- ilmenite-type SnTiO3 (R-3, No. 148): hybrid DFT (HSE06) computed band gap 2.18 eV [lab value: band gap 1.82 eV (powder, diffuse reflectance)]
- tetragonal TlBO2 (P4_1, No. 76): DFT (r2SCAN) computed band gap 3.18 eV
- triclinic Zn5O8H8Br6 (P-1, No. 2): hybrid DFT (HSE06) computed band gap 2.38 eV
- triclinic Be5La4B11O27F (P1, No. 1): HSE06 with spin-orbit coupling computed band gap 7.21 eV